{"compound": "Ti3SnC2", "space_group": "P-3m1", "method": "r2SCAN meta-GGA", "cell volume per atom [Å3/atom]": 13.4}
{"compound": "tetragonal Br4Cl2Cs2HgTl", "space_group": "I4/mmm, No. 139", "method": "r2SCAN+rVV10", "cell volume per atom [Å3/atom]": 34.0}
{"compound": "monoclinic CeCl2F6", "space_group": "Cm, No. 8", "method": "r2SCAN+rVV10", "cell volume per atom [Å3/atom]": 15.9}
{"compound": "orthorhombic Pd5Th", "space_group": "Cmmm, No. 65", "method": "r2SCAN meta-GGA", "cell volume per atom [Å3/atom]": 17.3}
{"compound": "monoclinic Ca3In2N4", "space_group": "C2/c, No. 15", "method": "r2SCAN meta-GGA", "cell volume per atom [Å3/atom]": 15.7}
{"compound": "TiGeTe", "space_group": "P4/nmm", "method": "DFT (PBEsol)", "cell volume per atom [Å3/atom]": 18.8}
{"compound": "monoclinic Al2ReTcTh2", "space_group": "Cm, No. 8", "method": "r2SCAN+rVV10", "cell volume per atom [Å3/atom]": 19.8}
{"compound": "KNbTe2", "space_group": "P-6m2", "method": "r2SCAN+rVV10", "cell volume per atom [Å3/atom]": 27.9}
{"compound": "KPt6B4", "space_group": "P-3m1", "method": "r2SCAN meta-GGA", "cell volume per atom [Å3/atom]": 15.7}
{"compound": "HfRe2O9", "space_group": "P-4m2", "method": "r2SCAN meta-GGA", "cell volume per atom [Å3/atom]": 17.4}
{"compound": "monoclinic AuKO8S2", "space_group": "C2/c, No. 15", "method": "r2SCAN+rVV10", "cell volume per atom [Å3/atom]": 13.4, "expt.": "volume = 13.87 Å³/atom (diffraction)"}
{"compound": "orthorhombic InLi2", "space_group": "Cmcm, No. 63", "method": "r2SCAN meta-GGA", "cell volume per atom [Å3/atom]": 18.6}